Task: estimate the DFT (PBEsol) result for monoclinic ordered Sn0.25Si0.5Ge0.25O2 in P2, monoclinic.
Answer: average volume per atom 9.1 Å3/atom

Q: What does PBE+D3(BJ) give for HfZrCl8 in P2?
A: The average volume per atom is 27.3 Å3/atom.

Q: What does MACE-MPA-0 (machine-learned potential) give for ferroelectric NbLiO3?
A: The average volume per atom is 11.2 Å3/atom.
Measurements on it find a volume of 10.63 Å³/atom (293 K, diffraction).

Q: What does DFT-LDA give for orthorhombic Ni3CuAl4 intermetallic in Cmmm, orthorhombic?
A: The average volume per atom is 11.5 Å3/atom.

Q: What does vdW-DF-C09 give for rhombohedral Na2H6SnO6 in R-3, rhombohedral?
A: The average volume per atom is 9.2 Å3/atom.

Q: What does DFT (PBE) give for Ti4CoIrNi2Si4 in Pm?
A: The average volume per atom is 13.6 Å3/atom.

Q: What does GFN1-xTB (tight binding) give for monoclinic ordered Ge0.4Si0.6 in Cm, monoclinic?
A: The average volume per atom is 22.8 Å3/atom.

Q: What does PET-OMAD-S (machine-learned potential) give for hexagonal Be5Zr intermetallic in P6/mmm, hexagonal?
A: The average volume per atom is 10.2 Å3/atom.